First-principles data

LaBi2O4Cl (space group P4/mmm)
functional: HSE06@PBE
calculated smallest direct gap: 2.703 eV
experiment: LaBi2O4Cl (P21/c): band gap = 2.79 eV (powder, optical absorption edge)